## In2PSb (R3m)
GGA-PBEsol results
elastic stiffness coefficient c33: 98.65 GPa
elastic stiffness coefficient c44: 21.20 GPa

## orthorhombic CdMnZnS₃ (Imm2, No. 44), under biaxial strain of +1.5% in the (001) plane
PET-OMat-S+D3(BJ) (machine-learned potential) results
E(ε) − E(0): 1.674 meV/atom
⟨σ∥⟩ (tension positive): 0.790 GPa

## Bi₂Sb₂SeTe₅, two-dimensional structure, uniaxial strain εxx = +0.75%, x ∥ shortest lattice vector
GGA-PBEsol results
CBM depth below vacuum: 4.6 eV

## rhombohedral PbSnSeTe (R3m, No. 160), under biaxial strain of -2.4% in the (0001) plane
LDA results
remark: without LO-TO splitting
maximum zone-center phonon frequency (no LO-TO splitting): 137 cm-1

## tetragonal ordered Ni₃Ge₀.₅Si₀.₅ (P4/mmm, No. 123), uniaxially strained by +2% along [001], zero transverse strain
GGA-PBE results
E(ε) − E(0): 3.819 meV/atom
uniaxial stress (+ tensile, − compressive): 5.505 GPa

## trigonal W₃NbS₇Se (P3m1, No. 156), under biaxial strain of +2% in the (0001) plane
PBE+D3(BJ) results
cell volume per atom: 19 Å³/atom

## RuIrCuNi (P4mm)
SevenNet-l3i5 (machine-learned potential) results
cell volume per atom: 13 Å³/atom

## tetragonal CoNi₄Si₁₀ (I4/mmm, No. 139), under biaxial strain of +1% in the (001) plane
LDA results
DOS within ~0.4 eV of EF: 0.252 states/eV per atom

## Li6O2ClBr (P4/mmm)
LDA results
cell volume per atom: 11 Å³/atom

## InGaP2 (P3m1), -1.2% biaxial strain in the (0001) plane
r²SCAN results
E(ε) − E(0): 3.623 meV/atom
⟨σ∥⟩ (tension positive): -2.082 GPa

## In3Al2GaN3As3 (Cm)
GGA-PBE results
formation energy from the elements: -0.3 eV atom⁻¹

## orthorhombic Ag₃Bi (Pmm2, No. 25), constrained to the Ag₃Sb lattice
LDA results
computed Eg: 0.0 eV

## hexagonal TiCoSi (P6̄2m, No. 189), under biaxial strain of -1.2% in the (112̄0) plane
PET-OMat-S (machine-learned potential) results
E(ε) − E(0): 3.721 meV/atom
⟨σ∥⟩ (tension positive): -3.856 GPa

## monoclinic CaLaV₃O₇ (P2₁, No. 4)
PBE+U results
unit-cell parameter a: 5.569 Å
unit-cell edge length b: 8.211 Å
c: 7.673 Å
angle between the a and c axes of the conventional cell: 90.00 degrees

## tetragonal SrAgSF (P4/nmm, No. 129)
LDA results
computed Eg: 1.1 eV

## Hf4ZrSe10 (P-3m1)
MACE-MPA-0+D3(BJ) (machine-learned potential) results
wavenumber of the lowest-lying optical phonon at the Brillouin zone centre (negative if imaginary): 13.12 cm-1

## tetragonal Sm₂NiAlO₆ (P4/mmm, No. 123), at p = 4.5 GPa
PET-OMat-S (machine-learned potential) results
cell volume per atom: 10 Å³/atom

## tetragonal Li₆SnWS₈ (P4̄2m, No. 111)
r²SCAN results
remark: doubtful: the smearing may have much effect on the result
computed Eg: 0.2 eV

## zinc-blende AlP
GGA-PBE results
cell volume per atom: 21 Å³/atom

## trigonal InGa₇Se₇S (P3m1, No. 156)
PET-OMAD-S+D3(BJ) (machine-learned potential) results
wavenumber of the lowest-lying optical phonon at the Brillouin zone centre (negative if imaginary): 14.73 cm-1

## monoclinic MnBiS₂Cl (C2/m, No. 12)
BLYP+U results
net magnetic moment μ: 1.0 μ_B/atom

## hexagonal BaAgAs (P6₃/mmc, No. 194), +0.75% strain applied along the [0001] axis
SevenNet-l3i5+D3(BJ) (machine-learned potential) results
cell volume per atom: 27 Å³/atom
measured: unstrained BaAgAs (P63/mmc): volume 27.32 Å³/atom (diffraction)

## IrAl5 (R-3c)
GGA-PBEsol results
DOS within ~0.4 eV of EF: 0.411 states/eV per atom

## AgMgHBr2 (Pmmm)
GGA-PBEsol results
computed Eg: 1.9 eV